First-principles data

TaMoAu [Cmmm] | DFT (PBEsol) (remark: doubtful: the cell and its end members may not have kept one structure) | enthalpy of mixing ΔH_mix from the Fmmm end members Ta2Au and Mo2Au -83.43 meV atom⁻¹
Nb2RuMo [Pmmm] | r2SCAN meta-GGA | electronic DOS in a window of about ±0.2 eV centered on the Fermi energy 0.709 states/eV per atom | average Fermi velocity 4.226 10⁵ m/s | Voigt–Reuss–Hill shear modulus 90.16 GPa | polycrystalline Young's modulus (Hill) 239.9 GPa | ν_VRH 0.331 | polycrystalline P-wave velocity 6.022 km s⁻¹
Zr2CoSi2 [C2/m], -2% uniaxial strain along [100] | GAM | atomic volume 15.1 Å³ per atom
ScAgIn [Amm2] | DFT (PBEsol) | heat of formation -0.38 eV atom⁻¹
Au2AgCoIn2 [P-4m2] | r2SCAN meta-GGA (remark: not the ground state) | mass density 10.41 g cm⁻³ | nearest-neighbor distance averaged over all atoms 2.744 Å | lattice constant a 4.175 Å | length of lattice vector c 7.230 Å | average of the 8 shortest interatomic distances from the Co site 2.830 Å
TaV4 [I4/m] | r2SCAN+SOC | theoretical bandgap 0.00 eV
FeB [Cmcm], +2.25% shear strain between [100] and [001] | r2SCAN meta-GGA | wavenumber of the lowest-lying optical phonon at the Brillouin zone centre (negative if imaginary) 240.5 cm⁻¹
HfZrCO [P4/mmm] | RPA@r2SCAN | heat of formation -1.77 eV atom⁻¹
WP2 [Cmc21], -1% biaxial strain in the (001) plane | r2SCAN meta-GGA | lattice constant a 3.150 Å | unit-cell parameter b 11.06 Å | length of lattice vector c 5.024 Å | mass density 9.326 g cm⁻³ | nearest-neighbor distance averaged over all atoms 2.259 Å | d_min(P–first shell) 2.154 Å; vs experiment: WP2 (Cmc21): a = 3.168, b = 11.165, c = 4.975 Å (295 K, X-ray diffraction, on the paper's own axes); unstrained WP2 (MoP2 type, Cmc21): density 9.17 g/cm³
Sc6CoPtCu4 [C2/m] | DFT-LDA | electronic DOS in a window of about ±0.4 eV centered on the Fermi energy 0.727 states/eV per atom
Hg2Mg2S3Se [Pmm2] | HISS+SOC | theoretical bandgap 2.18 eV
SrPdPt2O6 [Cmmm], +4.5% biaxial strain in the (100) plane, other dimensions held | r2SCAN meta-GGA | nearest-neighbor distance averaged over all atoms 2.108 Å | d_min(Pd–first shell) 2.089 Å | largest Pd–ligand distance in the first coordination shell 2.089 Å